First-principles data

SnMgTe2 in R-3m by PET-OMat-S (machine-learned potential) -> C44 28.70 GPa, Hill-averaged Poisson ratio 0.267, longitudinal sound speed in the polycrystalline material 3.645 km s⁻¹, polycrystalline transverse sound velocity 2.055 km s⁻¹, ΘD (elastic) 219.3 K
dhcp aluminium in P63/mmc by PBE -> volume per atom 16.5 Å³/atom [experimental value: Al (Fm-3m): volume = 16.60 Å³/atom (diffraction)]
YSc2AlN4 in Cm, under biaxial strain of +0.75% in the (100) plane by r²SCAN+rVV10 -> electron effective mass m* 0.31 m_e
WMo2ReS8 in Cm, -1.5% uniaxial strain along [010] by PBE+D3(BJ) -> DOS within ~0.4 eV of EF 0.225 states/eV per atom, energy difference ΔE with respect to the unstrained lattice 2.425 meV/atom, axial stress under uniaxial loading (tensile positive) -3.004 GPa
ordered Hf1.5Zr1.5N2O3 in Cm by PBE -> theoretical direct gap Eg,dir 3.003 eV
α-dicobalt silicide, FM ordering by PBE -> volume per atom 10.6 Å³/atom [experimental value: Co2Si (Pnma): volume = 10.89 Å³/atom (diffraction)]
cubic mercuric telluride in F-43m, under an applied pressure of 1 GPa by PET-OMat-S (machine-learned potential) (remark: without LO-TO splitting) -> top zone-centre optical mode 106 1/cm [experimental value: HgTe (zinc blende, F-43m): highest zone-centre phonon = 116 cm⁻¹ (film, 1.5 K, resonant Raman scattering)]
gamma titanium monoaluminide, under an applied pressure of 6 GPa by EAM (force field) (remark: without LO-TO splitting) -> top zone-centre optical mode 451 1/cm